Simulation summary

- CuHg2AlS4 in I-4: the study of doping limits (r2SCAN, against HSE06's band edges) n-type dopability limit below the conduction-band minimum (CBM) 0.11 eV, p-type doping limit above the VBM 0.33 eV, doping limit (lesser of n-type and p-type) 0.11 eV
- Zn2TeSe in R3m: QSGW with the vertex vertex-corrected QSGW band gap 1.99 eV, vertex-corrected QSGW direct band gap 1.99 eV [observed: ZnSe0.5Te0.5 (alloy, F-43m): band gap = 2.12 eV, band gap = 2.3 eV]
- ZrMnGe in Pnma: r2SCAN+rVV10 density 7.17 g cm⁻³, decomposition energy (negative if stable) -102 meV per atom, atomization energy per atom 5.23 eV/atom, density of states at the Fermi energy 0.25 per eV per atom
- Sr₂SiS₄ in P2₁/m: r2SCAN meta-GGA electron DOS mass 1.02 m_e, valence-band DOS effective mass 2.28 m_e, minimum interband spacing to the next-higher band over near-edge electron states 0.37 eV, electron effective mass in the lightest direction 0.58 m_e, effective electron mass m_n* in the direction of largest mass 1.61 m_e, energy of the lowest opposite-spin conduction state above the conduction band minimum 0.00 eV
- Tl₂Mo₂TeO₉ in P2₁/c: r2SCAN+rVV10 density 6.43 g cm⁻³, decomposition energy (negative if stable) 28 meV per atom, atomization energy per atom 4.87 eV/atom
- AgAlCr₄Te₈ in F-43m: r2SCAN meta-GGA formation energy -0.46 eV/atom
- Ni₇SnGe₁₂O₃₂ in Cm, carriers: holes: HSE06 hybrid DFT (remark: without spin-orbit coupling) HSE06 hole effective mass along the lightest direction 4.01 m_e, m_h* in the heaviest direction (HSE06) 9.24 m_e, assured HSE06 hole DOS effective mass 2.71 m_e, valence-band N_v*K* at the HSE06 level 0.5, assured valence-band Fermi surface complexity factor N_v*K* from HSE06 0.5, HSE06 minimum direct VB1–VB2 splitting near the VBM 2.32 eV
- Sr₂BeO₃ in C2/c: r2SCAN meta-GGA modulus of rigidity (G) 45 GPa, Young's modulus E 114 GPa
- Zr₃GeN₂ in P6₃/mmc, Beᵢ: r2SCAN meta-GGA binding energy of a single interstitial Be atom -0.39 eV, excess volume of the cell with one added Be atom over the pristine cell 5.1 Å3, M_tot(host cell + one Be atom) − M_tot(host cell) 0.00 μ_B
- Sn11RuO24 in Pmmm: r2SCAN meta-GGA volume per atom 12.0 Å³/atom
- Y₂Mo₄O₁₅ in P2₁/c, (100) facet: the study of adsorption in HSE06+D4 (starting from r2SCAN's structures) ΔE_ads of H (HSE06-D4) -0.20 eV
- La₃B₂N₄ in Immm, (110) facet: r2SCAN+rVV10 WF 2.29 eV
- LaCo₂B₂ in I4/mmm: r2SCAN meta-GGA magnetic moment 0.00 Bohr magnetons per atom
- Ca₄NF₅ in Immm: a hybrid's calculation of manganese's light (HSE06 ΔSCF on r2SCAN+U's structure, scaled to measurement) emission energy E_em of Mn²⁺ 1.793 eV
- Ba6Ga2O8(O2) in I4/m: HSE06 hybrid DFT theoretical energy band gap 4.21 eV
- Ba₂Nb₂O₇ in C2/m: HSE06 hybrid DFT magnetic moment 0.00 Bohr magnetons per atom
- K3BrCl2 in P-3m1: r2SCAN meta-GGA volume per atom 32.7 Å³/atom
- BeB2C2 in Pmmn: the study of doping limits (r2SCAN+rVV10, against HSE06's band edges) n-type dopability limit below the conduction-band minimum (CBM) -1.52 eV, p-type doping limit above the VBM 0.44 eV
- NaTlTi4(PO4)6 in R-3: HSE06 hybrid DFT theoretical E_g (direct) 4.00 eV, theoretical band gap with SOC 3.95 eV, density 3.54 g cm⁻³, decomposition energy (negative if stable) 7 meV per atom
- Sr₂(O₂)F₂ in C2/m, (11-1) facet: r2SCAN meta-GGA surface energy σ 0.49 J/m^2
- DyHf4Ru5 in P4/mmm: r2SCAN meta-GGA degree of elongation of the equilibrium particle shape 1, Wulff shape flatness 1.2, largest {hkl} Wulff area fraction 21 %, area-weighted mean surface energy from the Wulff construction 2.40 J/m^2, ΔE_f (5 nm particle) -0.457 eV/atom, Wadell sphericity of the Wulff polyhedron 0.95
- ordered ZnSn₀.₅Si₀.₅P₂ in I-4, Gaᵢ: a hydrogen-like model (on r2SCAN's band mass) (remark: a hydrogen-like estimate) depth of the donor charge transition level from the CBM 0.04 eV
- CuPdF₄ in P2₁/c: r2SCAN meta-GGA density 5.20 g cm⁻³, decomposition energy (negative if stable) 60 meV per atom, atomization energy per atom 3.46 eV/atom
- ZnIn₂SnSb₄ in I-42m, Fᵢ: the study of a defect (r2SCAN, against HSE06's band edges) mid-gap defect formation energy in the most favourable chemical-potential limit 1.09 eV, interstitial formation energy at mid-gap (elemental reference) -2.59 eV